DFT results

bcc Fe(110), slab thickness = 4.0 Å | PW91 | total magnetic moment per atom: 2.57 μ_B/atom
LiNbO3-type GaFeO3 | r2SCAN+rVV10 (remark: not the ground state) | total magnetic moment per atom: 1.00 μ_B/atom; vs experiment: GaFeO3 (orthorhombic Pc2_1n, Pna21): saturation moment per atom = 0.09 μB (ceramic, 5 K, vibrating sample magnetometry)
FeNiF4(010) (#65), slab thickness = 10.1 Å | DFT (PBEsol) | total magnetic moment per atom: 1.00 μ_B/atom
NiCu2, (111)-oriented slab, around 13 angstroms thick, outermost copper swapped out for tantalum | DFT (PBE) | total magnetic moment per atom: 0.14 μ_B/atom